Calculated properties

[MACE-MPA-0 (machine-learned potential)] Ba2 O6 Ru1 Sn1 in No. 123, (001) biaxial strain, ε = +1%: mean atomic volume = 14 Å^3/atom
[PET-OMAD-S (machine-learned potential)] Hf5 N6 Nb1 in No. 164: mean atomic volume = 11 Å^3/atom
[GGA-PBEsol] scandium tantalate (ScTaO4) in No. 36: mean atomic volume = 13 Å^3/atom
[HSE06@PBE] Ba2 Bi1 Nb1 O6 in No. 38: calculated lowest direct bandgap = 1.660 eV; vs experiment: Ba2 Bi1 Nb1 O6 (double perovskite, R-3): smallest direct gap = 3.24 eV (film, UV-vis transmission and reflection)
[GGA-PBE] CdO in Fm-3m, at 12 GPa (remark: doubtful): density of states within about 0.2 eV of the Fermi energy = 0.035 states/eV per atom
[PET-OMat-S (machine-learned potential)] H8 In2 Mg1 in No. 164 (remark: doubtful: it includes the strain energy of another functional's geometry): heat of formation = 0.1 eV per atom
[GGA-PBEsol] ordered Zr0.5Ti0.5TaSi2 in No. 47: calculated energy band gap = 0.0 eV
[LDA] Co1 Ni1 Te2 in No. 164: density of states within about 0.2 eV of the Fermi energy = 0.797 states/eV per atom, Fermi-surface average of vF = 3.341 10⁵ m/s